Simulation summary

Experiment gives unstrained TaSe2 (P63/mmc) a volume of 21.67 Å³/atom (diffraction). When tantalum diselenide (R-3m) (-0.75% strain applied along the [11-20] axis) is calculated with r2SCAN+D3(BJ), the volume is 22.3 Å³/atom. We ran DFT-r2SCAN on BaGaSi (P-6m2) and found that its volume is 26.7 Å³/atom.